DFT results

monoclinic WMoN (#10); PBEsol; D(E) averaged from about 0.2 eV below to about 0.2 eV above EF 0.559 states/eV per atom
rhombohedral WSiC2 (#160), (11-20) facet, film thickness 9.3 Å; PBE; D(E) averaged from about 0.2 eV below to about 0.2 eV above EF 0.401 states/eV per atom
ReCoB, (100) film, approx. thickness 8 Å, Au instead of the outermost Co; PBEsol; D(E) averaged from about 0.2 eV below to about 0.2 eV above EF 0.651 states/eV per atom
L10 AuCu, (110) facet, film thickness 12.3 Å; r2SCAN (remark: doubtful); D(E) averaged from about 0.2 eV below to about 0.2 eV above EF 0.252 states/eV per atom
tetragonal TaWO4 (#109), (110) facet, film thickness 4.9 Å; PBE; D(E) averaged from about 0.2 eV below to about 0.2 eV above EF 0.371 states/eV per atom
Hf2VSe6 (C2/m); PBE+D3(BJ); D(E) averaged from about 0.2 eV below to about 0.2 eV above EF 0.484 states/eV per atom; DOS spin polarization near EF 76.22 %; max. atomic spin moment ms 1.220 Bohr magnetons
monoclinic TaMoS4 (#12), sheet, 2 monolayers; rev-vdW-DF2; D(E) averaged from about 0.2 eV below to about 0.2 eV above EF 0.493 states/eV per atom
orthorhombic TiWGe2Si2 (#22), (110) facet, film thickness 8.2 Å; rev-vdW-DF2; D(E) averaged from about 0.2 eV below to about 0.2 eV above EF 0.595 states/eV per atom
orthorhombic WGeSi (#42), (010) facet, film thickness 20.9 Å; r2SCAN; D(E) averaged from about 0.2 eV below to about 0.2 eV above EF 0.400 states/eV per atom
ZrNi, (001) film, about 8 Å thick, with Al for the outermost Ni; PBEsol; D(E) averaged from about 0.2 eV below to about 0.2 eV above EF 0.973 states/eV per atom
chromium phosphide, (100) film, approx. thickness 8 Å, Sb instead of the outermost P; PBEsol (remark: doubtful); D(E) averaged from about 0.2 eV below to about 0.2 eV above EF 0.955 states/eV per atom; DOS spin polarization near EF 4.12 %; max. atomic spin moment ms 1.154 Bohr magnetons
orthorhombic TiPdSi2 (#31), (010) facet, film thickness 11.8 Å; PBE; D(E) averaged from about 0.2 eV below to about 0.2 eV above EF 0.618 states/eV per atom
tetragonal MoFeAl (#107), (100) facet, film thickness 4.2 Å; RPBE (remark: doubtful); D(E) averaged from about 0.2 eV below to about 0.2 eV above EF 1.213 states/eV per atom
tetragonal diiron arsenide; r2SCAN; D(E) averaged from about 0.2 eV below to about 0.2 eV above EF 0.670 states/eV per atom; DOS spin polarization near EF -37.42 %; max. atomic spin moment ms 2.906 Bohr magnetons [lab value: ordered moment = 1.28 μB (for Fe, neutron diffraction)]
orthorhombic NiGaS2Br2 (#25), sheet, 2 monolayers; r2SCAN; D(E) averaged from about 0.2 eV below to about 0.2 eV above EF 0.349 states/eV per atom; DOS spin polarization near EF 60.97 %; max. atomic spin moment ms 0.184 Bohr magnetons
L11 CoPt, (10-10) facet, film thickness 6.2 Å; PBE; D(E) averaged from about 0.2 eV below to about 0.2 eV above EF 1.304 states/eV per atom; DOS spin polarization near EF -66.80 %; max. atomic spin moment ms 1.978 Bohr magnetons
NbMoSe4 (Pmma), sheet, 1 layer; rSCAN; D(E) averaged from about 0.2 eV below to about 0.2 eV above EF 0.612 states/eV per atom
NbReSi (P-62m), (10-10) surface, 11.9 Å film; AM05; D(E) averaged from about 0.2 eV below to about 0.2 eV above EF 0.524 states/eV per atom
tetragonal CoCuAl2 (#123), (110) facet, film thickness 4.0 Å; PBEsol; D(E) averaged from about 0.2 eV below to about 0.2 eV above EF 0.687 states/eV per atom; DOS spin polarization near EF -30.50 %; max. atomic spin moment ms 0.561 Bohr magnetons
fcc Ir (Fm-3m); PBE; D(E) averaged from about 0.2 eV below to about 0.2 eV above EF 0.909 states/eV per atom; Fermi-surface average of vF 7.928 10⁵ m/s
Mn3Sn (P63/mmc), (0001) surface, 6.4 Å film; r2SCAN; D(E) averaged from about 0.2 eV below to about 0.2 eV above EF 0.899 states/eV per atom; DOS spin polarization near EF -43.71 %; max. atomic spin moment ms 3.498 Bohr magnetons
trigonal TaWN2 (#156), (11-20) facet, film thickness 9.2 Å; PBE; D(E) averaged from about 0.2 eV below to about 0.2 eV above EF 0.440 states/eV per atom
monoclinic VSnS4 (#10); PBE+D3(BJ); D(E) averaged from about 0.2 eV below to about 0.2 eV above EF 0.444 states/eV per atom; DOS spin polarization near EF 58.92 %; max. atomic spin moment ms 0.806 Bohr magnetons
L12 Ni3Pt (Pm-3m); PBEsol; D(E) averaged from about 0.2 eV below to about 0.2 eV above EF 1.627 states/eV per atom; DOS spin polarization near EF -64.31 %; max. atomic spin moment ms 0.679 Bohr magnetons
rhombohedral HfTaO4 (#166), (11-20) facet, film thickness 7.1 Å; PBE; D(E) averaged from about 0.2 eV below to about 0.2 eV above EF 0.396 states/eV per atom
hcp cobalt; LDA; D(E) averaged from about 0.2 eV below to about 0.2 eV above EF 0.889 states/eV per atom; Fermi-surface average of vF 3.739 10⁵ m/s; DOS spin polarization near EF -50.72 %; max. atomic spin moment ms 1.535 Bohr magnetons [lab value: ordered moment = 1.72 μB (for Co, 0 K, neutron diffraction)]
trigonal CoAl2 (#164), (11-20) facet, film thickness 6.9 Å; AM05; D(E) averaged from about 0.2 eV below to about 0.2 eV above EF 0.857 states/eV per atom; DOS spin polarization near EF -37.21 %; max. atomic spin moment ms 1.077 Bohr magnetons
tetragonal SrZn2Ag (#123), (110) facet, film thickness 12.1 Å; r2SCAN; D(E) averaged from about 0.2 eV below to about 0.2 eV above EF 0.480 states/eV per atom
TaPO (P21/c), (010) surface, 11.4 Å film; r2SCAN; D(E) averaged from about 0.2 eV below to about 0.2 eV above EF 0.271 states/eV per atom
Nb2Mn (P-3m1), (0001) surface, 8.5 Å film; LDA (remark: doubtful); D(E) averaged from about 0.2 eV below to about 0.2 eV above EF 0.862 states/eV per atom
monoclinic ordered Zr0.5Ti0.5AsBr (#10), sheet, 2 monolayers; optB86b-vdW (remark: doubtful: the k-mesh, or the interpolation on it, may be too coarse); D(E) averaged from about 0.2 eV below to about 0.2 eV above EF 0.367 states/eV per atom
orthorhombic Ag2CuAl2 (#71), (001) facet, film thickness 20.4 Å; AM05 (remark: doubtful); D(E) averaged from about 0.2 eV below to about 0.2 eV above EF 0.391 states/eV per atom